DFT results

compound & space group & system & method & result & observed \\
\hline
Rb₃CoH₆ & Fm-3m & (111)-plane biaxial strain: +1.2% & DFT-HSE06 & unit-cell edge length a 8.586 Å; mass density 3.373 g/cc; mean NN distance 1.977 Å; shortest H–X distance (X in the first shell) 1.569 Å; longest H bond length in the first coordination shell 1.569 Å; perpendicular strain ε⊥ along the (111) normal -0.842 % & - \\
C₅H₃BrOS & P2₁/c & - & HSE06+D3 & unit-cell edge length a 4.325 Å; lattice parameter b 8.409 Å; lattice parameter c 17.21 Å; mass density 2.028 g/cc; mean NN distance 1.279 Å; β angle of the conventional unit cell 91.37 degrees & a = 4.117, b = 8.493, c = 17.163 Å (single crystal, 100 K, single-crystal diffraction, on the paper's own axes) \\